Within HSE06 hybrid DFT, substitutional Bi on the Sn site (BiSn) in tetragonal SnSi5C6 in P-4m2, no. 115 (site fraction 1/4) is found to have a calculated maximum gap around the Fermi energy of 1.822 eV and a calculated HOMO-LUMO energy gap ΔEHL of 0.000 eV.

As measured, AgCNS (C2/c) has a band gap of 3.4 eV (powder, nanostructure, diffuse reflectance). Se substituting for N in AgCNS in Pnnm (1 in 8) was studied in DD-RSH-CAM, where its calculated maximum gap around the Fermi energy equals 3.436 eV, its calculated HOMO-LUMO energy gap ΔEHL equals 3.436 eV, its cell spin magnetic moment equals 1 μB and its maximum local spin moment equals 0.403 μB.

When undoped SiO2 (quartz, P3121) is measured, the band gap is 9.0 eV (approximate). Within optB88-vdW, substitutional H on the O site (HO) (site 4 of 8) in monoclinic SiO2 in C2/m, no. 12 (site fraction 1/24) is found to have a calculated maximum gap around the Fermi energy of 3.666 eV and a calculated HOMO-LUMO energy gap ΔEHL of 1.062 eV.

Within B3PW91, HfZr2PtSe8 in P2/m is found to have a calculated maximum gap around the Fermi energy of 1.423 eV and a calculated HOMO-LUMO energy gap ΔEHL of 1.423 eV.

Within HSE06 hybrid DFT, trigonal Mg5ZnO6 in P-3m1, no. 164 is found to have a calculated maximum gap around the Fermi energy of 5.377 eV and a calculated HOMO-LUMO energy gap ΔEHL of 5.377 eV.

A neutral vacancy on the Ca sublattice (VCa) in rhombohedral UCaO4 (supercell size: 24 atoms) was studied in M06-SX, where its calculated maximum gap around the Fermi energy equals 3.223 eV, its calculated HOMO-LUMO energy gap ΔEHL equals 0.058 eV, its cell spin magnetic moment equals 2 μB and its maximum local spin moment equals 0.290 μB.

Within HISS, orthorhombic BaAu2SiSe4 in I222, no. 23 is found to have a calculated maximum gap around the Fermi energy of 1.871 eV and a calculated HOMO-LUMO energy gap ΔEHL of 1.871 eV.

Within M06-SX, a neutral Te antisite on the Pb site (TePb) (site 2 of 2) in triclinic Pb2TeO5 in P-1, no. 2 (supercell size: 32 atoms) is found to have a calculated maximum gap around the Fermi energy of 3.303 eV and a calculated HOMO-LUMO energy gap ΔEHL of 3.303 eV.

Within DD-r2SCANH, a neutral Y vacancy in YScN2 in R-3m (28-atom cell) (remark: doubtful: the moment doesn't fit the electron count, so bands are partly filled on this k-mesh) is found to have a calculated maximum gap around the Fermi energy of 0.870 eV, a calculated HOMO-LUMO energy gap ΔEHL of 0.000 eV, a cell spin magnetic moment of 2.75 μB and a maximum local spin moment of 0.382 μB.

In5Ga2P7 in P1 was studied in DFT (PBEsol), where its calculated maximum gap around the Fermi energy equals 0.772 eV and its calculated HOMO-LUMO energy gap ΔEHL equals 0.772 eV.

Within HSE06 hybrid DFT, a neutral Li antisite on the Cr site (LiCr) in tetragonal NaLi2CrO4 in I-42m, no. 121 (supercell size: 32 atoms) (remark: doubtful) is found to have a calculated maximum gap around the Fermi energy of 1.251 eV.

trigonal HfTiPtS6 in P3m1, no. 156 was studied in r2SCAN0, where its calculated maximum gap around the Fermi energy equals 1.711 eV and its calculated HOMO-LUMO energy gap ΔEHL equals 1.711 eV.

Experimentally, undoped BiTaO4 (P-1) has a band gap of 3.06 eV (powder, UV-vis diffuse reflectance). Within DFT (PBEsol), substitutional C on the O site (CO) (site 2 of 8) in triclinic BiTaO4 (C doping level: 3.12%) (remark: doubtful) is found to have a calculated maximum gap around the Fermi energy of 1.423 eV.

Within HSE12+SOC, a neutral vacancy on the Se sublattice (VSe) (site 2 of 3) in monoclinic Pb7S3Se3Te in Cm, no. 8 (supercell size: 42 atoms) is found to have a calculated maximum gap around the Fermi energy of 0.531 eV and a calculated HOMO-LUMO energy gap ΔEHL of 0.531 eV.

Within vdW-DF-cx, substitutional Lu on the Sc site (LuSc) in cubic LiScAuAl in F-43m, no. 216 (site fraction 1/8) is found to have a calculated maximum gap around the Fermi energy of 0.369 eV and a calculated HOMO-LUMO energy gap ΔEHL of 0.369 eV.

Substitutional Cr on the Bi site (CrBi) in hexagonal Bi2Si3O9 in P63/m, no. 176 (site fraction 1/4) was studied in DD-r2SCANH, where its calculated maximum gap around the Fermi energy equals 5.874 eV, its calculated HOMO-LUMO energy gap ΔEHL equals 5.874 eV, its cell spin magnetic moment equals 3 μB and its maximum local spin moment equals 2.550 μB.

Within DD-RSH-CAM, a neutral vacancy on the Cs sublattice (VCs) in tetragonal Cs2PtCl4 in P4/mmm, no. 123 (supercell size: 28 atoms) is found to have a calculated maximum gap around the Fermi energy of 4.735 eV, a calculated HOMO-LUMO energy gap ΔEHL of 0.359 eV, a cell spin magnetic moment of 1 μB and a maximum local spin moment of 0.148 μB.

A neutral Te antisite on the Cd site (TeCd) (site 1 of 4) in orthorhombic Cd6SSe2Te3 in Pmm2, no. 25 (supercell size: 24 atoms) was studied in HSE12s, where its calculated maximum gap around the Fermi energy equals 0.334 eV, its calculated HOMO-LUMO energy gap ΔEHL equals 0.000 eV, its cell spin magnetic moment equals 0.000 μB and its maximum local spin moment equals 0.000 μB.

As measured, undoped BaNb2O6 (C2221) has a band gap of 3.84 eV (powder, diffuse reflectance). Substitutional Re on the Nb site (ReNb) in orthorhombic BaNb2O6 in Pbam, no. 55 (site fraction 1/8) was studied in DD-RSH-CAM (remark: doubtful), where its calculated maximum gap around the Fermi energy equals 2.663 eV.

α-Ga4GeO8 in C2/m, no. 12 was studied in vdW-DF3-opt1, where its calculated maximum gap around the Fermi energy equals 2.291 eV and its calculated HOMO-LUMO energy gap ΔEHL equals 2.291 eV.

In the lab, TiO2 (TiO2(B)) shows a band gap of 3.0 eV (n-type). Within HSEsol, substitutional Y on the Ti site (YTi) in baddeleyite-type TiO2 in P21/c, no. 14 (Y doping level: 25%) (remark: doubtful) is found to have a calculated maximum gap around the Fermi energy of 2.357 eV.

Within WC, substitutional Ge on the In site (GeIn) (site 2 of 2) in triclinic InAl2As3 in P1, no. 1 (site fraction 1/4) is found to have a calculated maximum gap around the Fermi energy of 0.208 eV and a calculated HOMO-LUMO energy gap ΔEHL of 0.000 eV.

monoclinic CdHg2S3 in C2, no. 5 was studied in RS-DDH, where its calculated maximum gap around the Fermi energy equals 2.258 eV and its calculated HOMO-LUMO energy gap ΔEHL equals 2.258 eV.

Experimentally, undoped ZnS (4H, P63mc) has a band gap of 3.85 eV. Within r2SCAN0, substitutional Sb on the Zn site (SbZn) (site 2 of 2) in 4H-ZnS in P63mc, no. 186 (Sb doping level: 6.25%) is found to have a calculated maximum gap around the Fermi energy of 1.492 eV, a calculated HOMO-LUMO energy gap ΔEHL of 0.000 eV, a cell spin magnetic moment of 1 μB and a maximum local spin moment of 0.316 μB.